Simulation summary

When MgTl2Te2 (space group Ibam, No. 72) is calculated with r2SCAN+rVV10, the barycentre of the filled part of the Te 5p band referenced to the valence band edge Ev is -1.75 eV. We ran hybrid DFT (HSE06) on SnMgP14 (space group Pnma, No. 62) and found that its calculated band gap Eg is 2.00 eV. We ran DFT (r2SCAN) on CoNb6As2 (space group P-62m, No. 189) and found that its atomic volume is 16.5 Å³/atom. We ran DFT (r2SCAN) on MoVTi (space group Imma, No. 74) and found that its nearest-neighbour V–Mo distance is 2.55 Å and its nearest-neighbour Ti–V distance is 2.98 Å. We ran r2SCAN+rVV10 on C8H20F4O4Te (space group P2_1, No. 4) and found that its average volume of carbon atoms by Bader partitioning is 8.3 Å^3, its average volume of hydrogen atoms by Bader partitioning is 6.7 Å^3, its average volume of oxygen atoms by Bader partitioning is 12.3 Å^3, its average volume of tellurium atoms by Bader partitioning is 14.2 Å^3 and its average volume of fluorine atoms by Bader partitioning is 15.6 Å^3. We ran hybrid DFT (HSE06) on ScZnAgCl6 (space group P-31c, No. 163) and found that its calculated minimum vertical gap between the valence and conduction bands is 4.45 eV and its calculated band-gap energy (incl. SOC) is 4.40 eV. We ran r2SCAN shifted to the HSE06 gap on Ag3SbI2F6 (space group C2/m, No. 12) and found that its optical absorption edge at 1 μm⁻¹ (direct transitions only) is 3.86 eV, its calculated absorption edge offset above Eg is 1.00 eV, its optical absorption edge at 10 μm⁻¹ (direct transitions only) is 4.34 eV, its coefficient of direct absorption for 589 nm light is 0.00 per μm and its ideal solar cell efficiency for a 0.5 μm thick absorber with direct absorption only is 0.9 %. We ran DFT (r2SCAN) on Ga3AuRh4 (space group P4/mmm, No. 123) and found that its Im ε_inter at ħω = 3 eV is 14 and its Im ε_inter at ħω = 5 eV is 5.6. When NiVO3 (space group P-1) is calculated with hybrid DFT (HSE06), the calculated band gap Eg is 2.68 eV. We ran r2SCAN shifted to the HSE06 gap on SnNa2TeO6 (space group P-31c, No. 163) and found that its optical absorption edge at 1 μm⁻¹ (direct transitions only) is 4.87 eV, its calculated absorption edge offset above Eg is 0.58 eV, its optical absorption edge at 10 μm⁻¹ (direct transitions only) is 5.30 eV, its coefficient of direct absorption for 589 nm light is 0.00 per μm and its ideal solar cell efficiency for a 0.5 μm thick absorber with direct absorption only is 0.0 %. When the 121Sb Mössbauer spectrum of NdSbO4 (space group P21/c) is calculated with DFT (r2SCAN), the δ(Sb) relative to InSb is 8.09 mm/s, the antimony nuclear quadrupole coupling e²Qq is -3.09 mm/s, the Vzz(Sb) is 7.04 ×10²¹ V/m² and the electric field gradient asymmetry η at the antimony nucleus is 0.21. When In5Tb3S12 (space group P2_1/m, No. 11) is calculated with DFT (r2SCAN), the average volume of terbium atoms by Bader partitioning is 15.9 Å^3, the average volume of indium atoms by Bader partitioning is 16.1 Å^3 and the average volume of sulfur atoms by Bader partitioning is 27.0 Å^3. We ran DFT (r2SCAN) on the 99Ru Mössbauer parameters of Ru4TiSi3 (space group Pmmm, No. 47) and found that its mean isomer shift δ with respect to metallic ruthenium is -0.38 mm/s. When ZnNi6B3 (space group Cmc2_1, No. 36) is calculated with DFT (r2SCAN), the formation energy from the elements is -0.20 eV atom⁻¹. We ran r2SCAN+rVV10 on BiSrNa2H (space group P4/mmm, No. 123) and found that its abs(CQ) for Sr is 28.4 MHz, its max. NQR freq. (Sr) is 4.74 MHz, its Vzz(Bi) is 28.7 ×10²¹ V/m², its electric field gradient asymmetry η at the bismuth nucleus is 0.00, its abs(CQ) for Bi is 293 MHz and its max. NQR freq. (Bi) is 48.8 MHz. We ran DFT (r2SCAN) on Ti3Ga (space group Pmmn) (remark: metallic, and in good metals electrons carry most of the heat) and found that its electronic thermal conductivity LσT at 300 K (Wiedemann–Franz) is 11 W/(m K), its Pugh ratio (K/G) is 1.69, its longitudinal acoustic velocity is 6.31 km/s, its transverse sound velocity is 3.63 km/s, its mean sound speed is 4.03 km/s, its Debye temperature (ΘD) is 473 K and its minimum lattice thermal conductivity κ_min is 1.2 W/(m K). Experiment gives Ti3Ga (P63/mmc) a Debye temperature of 430 K (polycrystal, calorimetric, specific heat). We ran r2SCAN+U on CrAgSrF6 (space group P2_1/c, No. 14) and found that its average volume of silver atoms by Bader partitioning is 18.1 Å^3, its average volume of strontium atoms by Bader partitioning is 17.1 Å^3, its average volume of chromium atoms by Bader partitioning is 7.4 Å^3 and its average volume of fluorine atoms by Bader partitioning is 14.0 Å^3. When Hf2GaAs3 (space group P-4m2) is calculated with DFT (r2SCAN), the interband ε2 averaged over 800–2500 nm is 24. When CaHCl3 (space group P21/c) is calculated with r2SCAN+rVV10, the effective mass of holes at 5° to the ab-plane normal is 2.2 m_0, the effective mass of holes in the b direction is 3.5 m_0 and the effective mass of holes at 5° to the a-axis is 5.2 m_0. We ran r2SCAN+rVV10 on In2Mg3Cl8 (space group C2/m, No. 12) and found that its average electron effective mass is 2.10 m_0. When GaZn2Au8 (space group C2/m, No. 12) is calculated with DFT (r2SCAN), the ρλ product along the least favorable axis is 14.2 ×10⁻¹⁶ Ω m². We ran DFT (r2SCAN) on TiGaCuSe3 (space group Cmcm, No. 63) and found that its mean atoms-in-molecules (AIM) charge on Cu is 0.34 e, its mean atoms-in-molecules (AIM) charge on Ga is 0.64 e, its mean atoms-in-molecules (AIM) charge on Ti is 1.69 e and its mean atoms-in-molecules (AIM) charge on Se is -0.89 e. We ran DFT (r2SCAN) on Zn2Cd2KP3 (space group R-3m, No. 166) and found that its solar absorptance of an opaque sample is 67 %, its luminous transmittance of a 10 nm thick film is 52 %, its width of the photon-energy range with hyperbolic dispersion is 0.00 eV and its interband ε2 averaged over 800–2500 nm is 1.8. When InLaCl4 (space group Pnma, No. 62) is calculated with r2SCAN+rVV10, the average volume of lanthanum atoms by Bader partitioning is 19.7 Å^3, the average volume of indium atoms by Bader partitioning is 28.7 Å^3 and the average volume of chlorine atoms by Bader partitioning is 27.7 Å^3.